First-principles data

We ran r2SCAN+U on CoFe4GeO8 (#44) and found that its net moment is 1.1 μB per atom.

We ran r2SCAN+rVV10 on CF2Ti2 MXene and found that its volume is 11 Å³ per atom.

When CsF6NaSn2 (#186) is calculated with DFT (r2SCAN), the density is 3.51 g/cm³, the energy above competing phases is 87 meV/atom and the cohesive energy is 3.96 eV/atom.

We ran DFT (r2SCAN) on AgLi2MnP2 (#122) and found that its energy of formation is -0.5 eV per atom.

When Ti4Ni3Rh (Im-3m) is calculated with DFT (r2SCAN), the net moment is 0.0 μB per atom.

When CrO4V (#78) is calculated with r2SCAN+U, the volume is 10 Å³ per atom. Experiment gives CrO4V (Cmcm) a volume of 11.38 Å³/atom (diffraction).

We ran hybrid DFT (HSE06) on CoNa2O3 (#63) and found that its theoretical band gap is 3.1 eV.

We ran DFT (r2SCAN) on AgBeF5K (#15) and found that its largest atomic moment is 0.50 μB, its magnetisation is 0.00 T and its lead of parallel spins over the best other order is -104 meV per magnetic atom.

When CrNi2O5 (#141) is calculated with r2SCAN+U, the largest atomic moment is 1.62 μB, the magnetisation is 0.00 T and the lead of parallel spins over the best other order is -39 meV per magnetic atom.

We ran DFT (r2SCAN) on Mg2Tl (#63) and found that its volume is 23 Å³ per atom.

When ILaNa2O6 (#148) is calculated with r2SCAN+rVV10, the density is 4.95 g/cm³ and the cohesive energy is 4.34 eV/atom.

When YCoSn (Pnma) is calculated with DFT (PBE), the energy of formation is -0.5 eV per atom.